DFT results

HSE06 predicts that TaWRu3Co3 [#99] has a mean atomic volume of 12.8 A^3/atom. LDA gives LuSc5N6 [#164] a mean atomic volume of 11.2 A^3/atom. r2SCAN gives paraelectric BaAl2O4 a mean atomic volume of 14.9 A^3/atom. When it is measured, the volume is 14.88 Å³/atom (diffraction). HSE06 predicts that Cd2OTe [I-42d] has a mean atomic volume of 23.8 A^3/atom. r2SCAN+rVV10 predicts that SrSnO3 [R-3] has a mean atomic volume of 14.6 A^3/atom. When SrSnO3 (Pnma) is measured, the volume is 13.07 Å³/atom (diffraction). HSE06 gives KSnH [#40] (-3% (001) biaxial strain) (remark: doubtful: the cells may differ in a second way, such as a distortion that only some of them made, so their differences needn't come from the stated change) a unit-cell edge length c of 5.769 Å, a ρ of 3.171 g/cm^3, an average nearest-neighbor distance ⟨dNN⟩ of 2.087 Å, a shortest Sn–X distance (X in the first shell) of 1.806 Å, a distance from Sn to its farthest first-shell neighbor of 1.806 Å and a strain component in the direction normal to (001) of 4.642 %. r2SCAN predicts that Fr2Cs2CuBr3 [Cmmm] has an electron effective mass m* of 0.56 mₑ. PBE0 predicts that α-GaN (+1% (10-10) biaxial strain) (remark: without LO-TO splitting) has a highest-frequency Γ mode without LO–TO splitting of 695 cm^-1. As measured, unstrained GaN (P63mc) has a highest zone-centre phonon of 692 cm⁻¹ (300 K, inelastic x-ray scattering). r2SCAN predicts that RhNi3Al4 [Im-3m] has a ρ of 6.576 g/cm^3, an average nearest-neighbor distance ⟨dNN⟩ of 2.513 Å, a lattice constant a of 5.803 Å and a Rh-site bond length averaged over the 8 nearest neighbours of 2.513 Å. r2SCAN gives AgSb3S6 [#12] a ρ of 4.692 g/cm^3, an average nearest-neighbor distance ⟨dNN⟩ of 2.529 Å, a lattice constant a of 13.33 Å, a b of 3.760 Å, a unit-cell edge length c of 9.453 Å and a conventional unit cell angle β of 95.94 deg. HSE06 gives MoAlB4 [#191] (-2.4% strain along the [1-100] axis, no transverse cell relaxation) a density of electronic states g(E) within roughly 0.2 eV on either side of the Fermi level of 0.252 states/eV per atom, an E(ε) − E(0) of 9.298 meV/atom and a σ (uniaxial, tension positive) of -15.04 GPa. r2SCAN+rVV10 gives Na2Pd3O4 [#71] a mean atomic volume of 12.0 A^3/atom. HSE06 predicts that K2ThSnS4 [#10] has a K-site bond length averaged over the 6 nearest neighbours of 3.249 Å. LDA gives TiMoRu3Ni3 [#99] a density of electronic states g(E) within roughly 0.2 eV on either side of the Fermi level of 0.766 states/eV per atom. r2SCAN predicts that TiCo7 [#225] (constrained to the TiRh7 lattice) (remark: doubtful) has a magnetic moment per atom of 1.38 Bohr magnetons per atom. HSE06 gives Cs2SiClBr5 [#107] a ρ of 3.779 g/cm^3, an average nearest-neighbor distance ⟨dNN⟩ of 2.685 Å, a lattice constant a of 7.681 Å, a unit-cell edge length c of 10.86 Å and a Si-site bond length averaged over the 6 nearest neighbours of 2.378 Å. r2SCAN gives Be4ZnSe5 [I-4m2] an E_form of -0.90 eV/atom. PBEsol predicts that TlPbGaF6 [#143] has a computed lowest direct bandgap of 4.458 eV. r2SCAN gives ω-Fe [P6/mmm] a magnetic moment per atom of 2.83 Bohr magnetons per atom. As measured, Fe (cubic) has a saturation moment per atom of 2.22 μB (low temperature). HSE06 predicts that L12 CrNi3 (remark: doubtful) has a mean atomic volume of 11.6 A^3/atom. PBEsol predicts that HfZrCN [P-6m2] has a mean atomic volume of 12.1 A^3/atom. HSE06 predicts that HfTi2N2 [Immm] (at 7.5 GPa) has a density of electronic states g(E) within roughly 0.2 eV on either side of the Fermi level of 0.284 states/eV per atom. r2SCAN gives hexagonal Ga2S3 [P61] a lowest Γ-point phonon frequency excluding acoustic modes (imaginary reported as negative) of 45.09 cm^-1, an average high-frequency dielectric constant of 5.461, a mean long-wavelength refractive index of 2.337 and a birefringence n∥ − n⊥ relative to the optic axis of 0.030. As measured, Ga2S3 (β, monoclinic, Cc) has a size of the birefringence of 0.0239 (single crystal). As measured, Ga2S3 (γ, F-43m) has an electronic permittivity of 5.8 (298 K, infrared reflectivity). HSE06 gives Cs2SnHgBr6 [#148] (+2.4% (0001) biaxial strain) a strain component in the direction normal to (0001) of -2.762 %.